First-principles data

According to r²SCAN, Sc substituting for Ta (site 1 of 2) in Hf3Ta2NbC6 (P3m1) (1 in 6) has an a of 3.222 Å, a lattice constant c of 15.79 Å, an average distance from the dopant site to its 6 nearest neighbors of 2.292 Å and a relative change in mean atomic volume of 0.454 %.

According to GGA-PBEsol, a (110) film of PtGe2 (about 11 Å thick) has an a of 4.242 Å, a b of 5.999 Å, a mean nearest-neighbour (NN) spacing of 2.546 Å and a height difference Δz between the highest and lowest atoms of 8.607 Å.

According to r²SCAN, Mn(Ta) in TaTiW (P3m1, No. 156) (site fraction 1/9) has a DOS within ~0.4 eV of EF of 1.040 states/eV per atom.

At the MACE-MPA-0 (machine-learned potential) level, Cr4ZnC2P (P-6m2) shows a ΔEf of -0.1 eV/atom.

According to HSE06+D3, a two-dimensional crystal of ordered PtS0.5Se1.5 (Pm, No. 6) (number of layers: 2) has an energy of cleavage of 0.4 J m-2.

At the WC level, a (100) slab of ordered GaAs0.5Sb0.5 (P21, No. 4) (11.4 Å slab) (remark: doubtful: it includes the strain energy of another functional's geometry) shows a surface energy γ of 0.5 J m-2.

At the HSE level, a (11-20) slab of BiLa3S2 (P-3m1, No. 164) (4.3 Å slab) (remark: doubtful) shows a DOS within ~0.2 eV of EF of 0.487 states/eV per atom.

At the GGA-PBEsol level, As(Al) in AlPt3 (I4/mcm, No. 140) (site fraction 1/8) shows a DOS within ~0.4 eV of EF of 0.475 states/eV per atom.

According to PET-MAD-S 1.6 (machine-learned potential), CdCuY (P-62m, No. 189) has a volume of 21 Å³ per atom.

According to GGA-PBEsol, Ca2MnWN4 (Pmn21) has a maximum local spin moment of 3.589 μB.

At the HSE level, a (001) slab of BiFeSc4 (C2/c, No. 15) (10.3 Å slab) (remark: doubtful: it includes the strain energy of another functional's geometry) shows a surface energy γ of 1.3 J m-2.

At the r²SCAN level, Mg2CdS2Se (Cmc21) shows a ΔEf of -1.3 eV/atom.

According to HSE, the (100) surface of ScCoBN (P4/nmm) (8.2 Å film) (remark: doubtful: it includes the strain energy of another functional's geometry) has a surface energy γ of 2.5 J m-2.

At the PET-MAD-S 1.6 (machine-learned potential) level, Ba2SrIn (P4/mmm) shows a ΔEf of -0.3 eV/atom.

According to HSE, a (010) slab of BrClHTl (Cm, No. 8) (10.0 Å slab) has an electron affinity of 2.1 eV.

According to HSE, Sc2ZrAl5 (I4/mmm) has a DOS within ~0.2 eV of EF of 0.351 states/eV per atom.

At the r2SCAN+D3(BJ) level, neutral V(Zn) in Cl3LiZn (C2/m, No. 12) (vs. pure elements, 30 atoms/cell) shows a formation energy E_f of 5.9 eV.

According to HLE17, the (100) surface of Ag2TeI4 (I4/m) (16.0 Å film) has an electron affinity of 6.3 eV.

According to r2SCAN+D3(BJ)-ATM, F substituting for O (next to 3 Lu) in La2LuScO6 (P-6m2) (1 in 24) (remark: doubtful: the cell, or its vacuum, may be too small for this result) has a substitution energy of 0.9 eV.

According to DFT-LDA, AlFe3InSi3 (P-1, No. 2) (remark: doubtful: it includes the strain energy of another functional's geometry) has a ΔEf of -0.5 eV/atom.

At the r²SCAN level, neutral Si(Sn) (next to 1 Ge, 2 Si and 1 Sn) in ordered Sn0.25Ge0.625Si0.125 (Cm, No. 8) (supercell of 32 atoms) shows a DOS within ~0.4 eV of EF of 0.039 states/eV per atom.

According to r²SCAN, the (10-10) surface of Rh2Ga2Ge (P-3m1) (3.6 Å film) has a mean nearest-neighbour (NN) spacing of 2.457 Å, a film thickness (nucleus to nucleus) of 2.465 Å and a minimum interatomic distance of 2.456 Å.

In experiments on HfO3Sr (Pnma), the band gap is 6.1 eV (film, spectroscopic ellipsometry). At the GGA-PBEsol level, Mg(Hf) in orthorhombic perovskite HfO3Sr (Pnma, No. 62) (site fraction 1/8) shows a theoretical max. energy gap near EF of 4.233 eV and a theoretical E_gap (HOMO-LUMO) of 0.000 eV.

According to r²SCAN, P(C) (site 3 of 8) in ordered Ta0.5Nb0.5C (R3m, No. 160) (4.17% P doping) has an a of 3.182 Å, a lattice constant c of 62.42 Å, an average distance from the dopant site to its 6 nearest neighbors of 2.458 Å and a relative change in mean atomic volume of 1.976 %.

According to v2-sregTM, Bi(Ti) (6-fold site) in N3Ti4Zn (P63/mmc, No. 194) (3.12% Bi doping) has a DOS within ~0.4 eV of EF of 0.472 states/eV per atom.

According to HSE, Al2As3Ga3N2 (Cm, No. 8) has a theoretical E_gap (HOMO-LUMO) of 0.000 eV.

According to HSE, BeS3Zn2 (Imm2, No. 44) has a theoretical lowest direct band-gap energy E_dir of 4.052 eV.

According to GGA-PBEsol, Ni(Cr) in As2Cr2Eu (Immm, No. 71) (site fraction 1/16) has a DOS within ~0.4 eV of EF of 1.486 states/eV per atom, a spin polarization near the Fermi level of -1.30 %, a total spin moment per cell of 2.969 μB and a maximum local spin moment of 6.757 μB.

According to GGA-PBEsol, Ag(Zn) (next to 4 Pt and 4 Zn) in PtZn2Zr (F-43m, No. 216) (site fraction 1/16) has a DOS within ~0.4 eV of EF of 0.438 states/eV per atom.

At the SevenNet-0 (machine-learned potential) level, Hg3ZnTe4 (I-42m) shows a bulk modulus B0 of 37 GPa.

At the DD-r2SCANH level, B(Si) in Sr-hardystonite (O7Si2Sr2Zn) (site fraction 1/8) shows a theoretical E_gap (HOMO-LUMO) of 4.846 eV, a total spin moment per cell of 1 μB and a maximum local spin moment of 0.658 μB.

At the PET-OMat-S (machine-learned potential) level, Cu substituting for Pd (site 1 of 4) in Pd9Al2Bi (P4/mmm) (1 in 36) shows a substitution energy of 0.6 eV.